Simulation summary

With GGA-PBEsol, we obtain for monoclinic KTiO$_{3}$ (C2/m) an incompressibility of 111 GPa.

With GGA-PBEsol, we obtain for Nd2CdHg (P4/mmm) (1 + 1 superlattice) a calculated bandgap of 0.00 eV.

Calculations on NbWC2 (Pmm2) (3 + 3 superlattice) with r2SCAN meta-GGA yield a V/N of 11.0 Å3/atom.

Calculations on rhombohedral TaCoNiAl (R$\bar{3}$m) ((2,2) superlattice) with GGA-PBEsol yield an incompressibility of 214 GPa.

Calculations on B19 WIr with GGA-PBEsol yield a V/N of 14.7 Å3/atom. When WIr (Pmma) is measured, the volume is 14.78 Å³/atom (diffraction).

Calculations on trigonal Cs$_{3}$Rb$_{3}$TeSe$_{5}$ (P31m) ((2,2) superlattice) with PET-OMat-S+D3(BJ) (machine-learned potential) yield a formation energy of -0.93 eV atom⁻¹.

With r2SCAN meta-GGA, we obtain for orthorhombic LaYOs$_{4}$ (Pmma) ((2,2) superlattice) a calculated bandgap of 0.00 eV.

Calculations on a sheet of In$_{2}$SeS (two stacked monolayers, same orientation, sulfur over hollow sites) with PET-OMAD-S+D3(BJ) (machine-learned potential) yield an interlayer binding energy of the bilayer of 0.464 J/m².